CrSiZr in No. 62 by r2SCAN -> net magnetization 0.00 μ_B/atom
HO5PSi in No. 14 by the RPA on the volume (on r2SCAN's orbitals) -> equilibrium volume V0 within the random phase approximation (RPA) 8.81 Å³ per atom
ordered MgSe0.5S0.5 in No. 160 by G0W0@HSE06 -> lowest direct QP gap from one-shot GW starting from HSE06 4.93 eV, Eg^dir − Eg (HSE06+G0W0) 0.00 eV
HfO4V in No. 12 by HSE06 -> calculated minimum direct band gap 3.21 eV, density ρ 6.28 g/cc, energy relative to competing phases 26 meV/atom
orpiment (As2S3) by r2SCAN+rVV10 -> bulk modulus 21 GPa [observed: bulk modulus 13.3 GPa (monoclinic alpha (orpiment), 300 K, high-pressure powder XRD)]
CrCu6O8 in No. 225 by r2SCAN -> elastic shear modulus 40 GPa, Young modulus 111 GPa
O4Ti2V in No. 43, (100) face by r2SCAN -> work function φ 3.61 eV
BaCoF6 in No. 166 by the RPA on formation and cohesion (on r2SCAN's orbitals) -> cohesive energy E_coh from ACFDT-RPA 3.96 eV/atom
Li2MnO6W in No. 146 by r2SCAN+U -> elastic shear modulus 115 GPa, Young modulus 278 GPa
AlCl8Li5 in No. 65 by r2SCAN -> cell volume per atom 18.9 Å³ per atom
Be2MgSe3 in No. 9 by r2SCAN+rVV10 -> E_f -1.06 eV/atom
rock-salt BaSe in Fm-3m by r2SCAN+rVV10 -> cell volume per atom 36.1 Å³ per atom [observed: volume 35.94 Å³/atom (diffraction)]